Computed values

## NiPt (P2₁3)
HSE06 hybrid DFT results
density of states within about 0.2 eV of the Fermi energy: 0.296 states/eV per atom
spin polarisation in the vicinity of the Fermi level: -31.43 %
largest local magnetic moment (spin contribution): 1.423 μ_B
measured: Ni0.5Pt0.5 (alloy, Fm-3m): ordered moment 0.28 μB (for Ni, magnetic diffuse neutron scattering)

## GaNi₅Si (P4/mmm)
TM results
density of states within about 0.2 eV of the Fermi energy: 0.961 states/eV per atom

## Rh7Ag (Fm-3m), +2.4% biaxial strain in the (001) plane
HSE06 hybrid DFT results
density of states within about 0.2 eV of the Fermi energy: 0.890 states/eV per atom
energy relative to the unstrained structure: 15.18 meV per atom
mean in-plane stress (negative in compression): 7.207 GPa

## Ga₃AuSc₂ (P3m1)
HSE06 hybrid DFT results
density of states within about 0.2 eV of the Fermi energy: 0.173 states/eV per atom

## GaZnCu₂Te₄ (I4̄), +1% strain applied along the [100] axis
TM results
density of states within about 0.2 eV of the Fermi energy: 0.459 states/eV per atom

## Mn₃N₂ (I4/mmm), (001) plane strained biaxially by +2%
r2SCAN meta-GGA results
remark: not the ground state
density of states within about 0.2 eV of the Fermi energy: 0.512 states/eV per atom
spin polarisation in the vicinity of the Fermi level: 6.94 %
largest local magnetic moment (spin contribution): 3.144 μ_B
measured: unstrained Mn3N2 (I4/mmm): ordered moment 3.4 μB (for Mn, 11 K, neutron powder diffraction)

## Al₂IrMn₂B₂ (Cmmm)
DFT (PBEsol) results
density of states within about 0.2 eV of the Fermi energy: 0.502 states/eV per atom
spin polarisation in the vicinity of the Fermi level: 44.23 %
largest local magnetic moment (spin contribution): 0.508 μ_B

## RhIrCr₆ (Pm3̄)
DFT (PBEsol) results
density of states within about 0.2 eV of the Fermi energy: 1.523 states/eV per atom